Computed values

[PBEsol] tetragonal PbH2GeO4 (space group No. 122): direction-averaged hole mass mh (harmonic mean) = 1.916 m0
[LDA] hexagonal ordered CrP0.5Sb0.5 (space group No. 187), lattice fixed to that of Cr2PAs: net magnetization = 0.96 μB/atom
[PBEsol] SnSSe, ultrathin sheet, biaxial strain ε∥ = -1.6%: CBM effective mass = 0.32 m0
[LAK] rhombohedral Na2ZrMoO6 (space group No. 146) (remark: doubtful): direction-averaged hole mass mh (harmonic mean) = 3.734 m0
[PBEsol] tetragonal RuRhNiAl3 (space group No. 99): cell volume per atom = 12.7 Å³/atom
[PET-OMat-S (machine-learned potential)] Cs4HfTiCl12 (space group R-3m): elastic modulus C44 = 3.50 GPa
[rev-vdW-DF2] SiBr4 (space group P21/c), -0.75% uniaxial strain along [001]: CBM effective mass = 0.61 m0
[PBE] trigonal InNO4 (space group No. 154), under uniaxial strain of -1% in the [11-20] direction (remark: doubtful): direction-averaged hole mass mh (harmonic mean) = 7.369 m0
[PBEsol] monoclinic K4AgAuBi2 (space group No. 12), (100) biaxial strain, ε = +1%: CBM effective mass = 0.22 m0
[PBEsol] orthorhombic Ba2SrTi3O9 (space group No. 65), under uniaxial strain of -1.6% in the [100] direction: cell volume per atom = 12.3 Å³/atom
[PET-OMat-S (machine-learned potential)] tetragonal HfZn2Ge (space group No. 123): bulk modulus K = 94 GPa
[PBEsol] orthorhombic HfNb3Si4 (space group No. 47), at 8 GPa: average DOS within approximately ±0.2 eV of the Fermi level = 0.475 states/eV per atom
[PBEsol] cubic HgZn2Sn (space group No. 216), at 4 GPa: cell volume per atom = 19.2 Å³/atom
[LDA] orthorhombic InB3N3P (space group No. 25): cell volume per atom = 11.9 Å³/atom
[r²SCAN] CuAu-I ordered In0.5Ga0.5As: computed electronic band gap = 0.31 eV; vs experiment: In0.5Ga0.5As (alloy, F-43m): band gap 0.72 eV (polycrystal, 300 K, direct, n = 5e16 to 2.5e18 cm-3, photoconductivity)
[PBEsol] orthorhombic SRO (SrRuO3) (space group No. 63), at 10 GPa (remark: doubtful: the k-mesh, or the interpolation on it, may be too coarse): DOS at EF = 0.402 states/eV per atom
[r²SCAN] tetragonal LaAu2Si2 (space group No. 139), (001) biaxial strain, ε = -1%: cell volume per atom = 19.4 Å³/atom; vs experiment: unstrained LaAu2Si2 (I4/mmm): volume 19.15 Å³/atom (diffraction)
[PBEsol] FePtNi2 (space group Pmm2), -0.75% uniaxial strain along [100]: average DOS within approximately ±0.4 eV of the Fermi level = 0.942 states/eV per atom, spin polarisation in the vicinity of the Fermi level = -52.89 %, largest local magnetic moment (spin contribution) = 3.024 μ_B, strain energy = 0.416 meV atom⁻¹, σ (uniaxial, tension positive) = -1.451 GPa
[MS2] monoclinic RbLaAl2As2 (space group No. 6): computed electronic band gap = 0.40 eV
[LDA] AlSb (space group F-43m), at 1.5 GPa (remark: without LO-TO splitting): ω_max(Γ) = 331 cm^-1; vs experiment: AlSb (F-43m) at ambient pressure: highest zone-centre phonon 319 cm⁻¹ (infrared reststrahlen reflectivity)
[PBEsol] MgZnO2 (space group C2/m) (remark: doubtful: it relaxed to a cell whose proportions differ from the given one's by over 8%): direction-averaged hole mass mh (harmonic mean) = 1.063 m0
[vdW-DF-C09] beta-gallium(II) sulfide (space group No. 194): lowest zone-center optical phonon frequency (negative if imaginary) = 28.02 cm^-1
[AM05] Mn2BiCl (space group P3m1), at 6 GPa: net magnetization = 0.00 μB/atom
[PBE] rhombohedral Li4Au2GePb (space group No. 160): formation energy per atom = -0.45 eV atom⁻¹